Q: What does PBE+D4 give for Mg$_3$Zn$_2$O$_5$ (C2/m, no. 12) (+0.8% biaxial strain parallel to (001))?
A: The volume is 9.9 Å³/atom.

Task: estimate the vdW-DF result for Ba$_2$CaWO$_6$ (I4/m, no. 87) (-3% biaxial strain parallel to (110)) (remark: doubtful).
Answer: mean electron effective mass 0.91 m_e

Q: What does rSCAN give for Al4P3As (I-42m) (+0.5% biaxial strain in the (001) plane)?
A: The volume is 21.2 Å³/atom.

Q: What does GGA-PBE give for TlAlPAs (R3m, no. 160)?
A: The calculated band gap is 0.00 eV.

Q: What does GGA-PBEsol give for BaPbTi$_2$O$_6$ (Pm, no. 6) (-1% biaxial strain parallel to (001))?
A: The hole mass (harmonic mean over directions) is 0.593 m_e, the energy relative to the unstrained cell is 2.568 meV/atom and the mean in-plane stress, positive in tension is -3.179 GPa.

Experiment gives Sr2NCl (R-3m) a volume of 22.81 Å³/atom (diffraction).
Q: What does PBE+D4 give for Sr2NCl (R-3m)?
A: The volume is 23.0 Å³/atom.

Task: estimate the GGA-PBEsol result for HfZrTi$_2$O$_8$ (I$\bar{4}$m2, no. 119).
Answer: density 5.665 g/cm³, mean distance to the nearest neighbour 1.844 Å, lattice constant a 6.756 Å, lattice constant c 6.338 Å and mean distance from the Ti site to its 4 nearest neighbours 1.793 Å

Q: What does PBE+U+D3 give for Cu$_2$InAlO$_4$ (C2/m, no. 12) (+1% equibiaxial strain in (010), other strain components zero)?
A: The calculated band gap is 0.98 eV.

Task: estimate the GFN1-xTB (tight binding) result for InGaAlP$_3$ (Cm, no. 8) (remark: without LO-TO splitting).
Answer: highest zone-center phonon frequency 395 cm-1

Experiment gives unstrained Ta3N5 (Cmcm) a volume of 12.82 Å³/atom (diffraction).
Q: What does LDA give for Ta3N5 (Imm2) (-3% biaxial strain in the (001) plane)?
A: The volume is 10.7 Å³/atom.

Q: What does GGA-PBEsol give for W$_3$Mo$_2$ (Fmmm, no. 69) (-3% biaxial strain parallel to (001))?
A: The lattice constant a is 3.051 Å, the lattice constant b is 4.318 Å, the lattice constant c is 22.84 Å, the density is 16.41 g/cm³, the mean distance to the nearest neighbour is 2.644 Å and the shortest distance from Mo to its first shell of neighbours is 2.644 Å.

Q: What does r²SCAN give for HfRuSi (F$\bar{4}$3m, no. 216)?
A: The formation energy is -0.45 eV/atom.

Q: What does GGA-PBEsol give for KNbH$_3$ (Pm$\bar{3}$m, no. 221)?
A: The lowest optical phonon at the zone centre (negative if imaginary) is 182.0 cm⁻¹.

Task: estimate the GGA-PBEsol result for a sheet of ZnAu$_2$SiS$_4$.
Answer: ionization energy 5.15 eV

Task: estimate the PET-OMat-S+D3(BJ) (machine-learned potential) result for Bi2Ru2O7 (Fd-3m) (+0.5% biaxial strain in the (001) plane).
Answer: volume 12.6 Å³/atom

Q: What does PET-OMat-S (machine-learned potential) give for PbGe$_3$ (P$\bar{6}$m2, no. 187) (remark: without LO-TO splitting)?
A: The highest zone-center phonon frequency is 246 cm-1.

Q: What does r²SCAN give for Ta4VCN4 (Cm) (+1.5% uniaxial strain along [001])?
A: The density of states within about 0.2 eV of the Fermi level is 0.382 states/eV per atom, the energy relative to the unstrained cell is 3.478 meV/atom and the uniaxial stress, positive in tension is 7.282 GPa.

Task: estimate the EAM (force field) result for Co$_3$Fe (R$\bar{3}$m, no. 166).
Answer: volume 11.2 Å³/atom

Q: What does GGA-PBE give for Co$_2$TaGe$_2$ (Pbcm, no. 57)?
A: The lattice constant a is 7.489 Å, the lattice constant b is 6.954 Å and the lattice constant c is 5.173 Å.

Task: estimate the GGA-PBEsol result for Y2WO6 (Cmce) (on the lattice of Bi2WO6) (remark: doubtful).
Answer: mean electron effective mass 0.41 m_e

Task: estimate the SevenNet-l3i5 (machine-learned potential) result for TiTaO$_4$ (P$\bar{4}$m2, no. 115) (remark: without LO-TO splitting).
Answer: highest zone-center phonon frequency 625 cm-1

Q: What does GGA-PBE give for a sheet of SnGeS$_4$ (at the lattice parameters of SnGeSe$_4$)?
A: The ionization energy is 6.85 eV.

Task: estimate the PET-OMAD-S (machine-learned potential) result for Y2FeCo3B4 (C222) (+3.6% uniaxial strain along [001], other dimensions held).
Answer: energy relative to the unstrained cell 14.67 meV/atom and uniaxial stress, positive in tension 11.00 GPa

Q: What does GGA-PBE give for Ga4NPAs2 (R3m)?
A: The density of states within about 0.2 eV of the Fermi level is 0.077 states/eV per atom.

Task: estimate the GGA-PBEsol result for CrSe (F$\bar{4}$3m, no. 216).
Answer: formation energy -0.01 eV/atom

Task: estimate the PBE+D3(BJ) result for B$_2$Al$_2$N$_3$P (Pm, no. 6) (remark: doubtful).
Answer: mean electron effective mass 0.47 m_e

Measurements on CuGaTe2 (chalcopyrite, I-42d) find a band gap of 1.23 eV.
Q: What does GGA-PBEsol give for CuGaTe$_2$ (I4$_1$/amd, no. 141)?
A: The calculated band gap is 0.00 eV.

Task: estimate the GGA-PBEsol result for Co$_3$Ir$_2$Si$_{10}$ (R$\bar{3}$m, no. 166) (-2.4% biaxial strain parallel to (010)).
Answer: volume 13.2 Å³/atom

Q: What does GGA-PBE give for Mg$_4$TiSiO$_8$ (F$\bar{4}$3m, no. 216)?
A: The hole mass (harmonic mean over directions) is 2.262 m_e.

Task: estimate the GGA-PBE result for WMoN$_2$ (P$\bar{3}$m1, no. 164).
Answer: density 12.61 g/cm³, mean distance to the nearest neighbour 2.183 Å, lattice constant a 2.856 Å, lattice constant c 5.740 Å and mean distance from the W site to its 6 nearest neighbours 2.181 Å

Task: estimate the GGA-PBE result for MnFePtNi$_5$ (Immm, no. 71).
Answer: density 10.39 g/cm³, mean distance to the nearest neighbour 2.519 Å, lattice constant a 7.236 Å, lattice constant b 7.272 Å and lattice constant c 7.278 Å

Q: What does r²SCAN give for InBSH$_4$ (F$\bar{4}$3m, no. 216)?
A: The calculated band gap is 0.00 eV.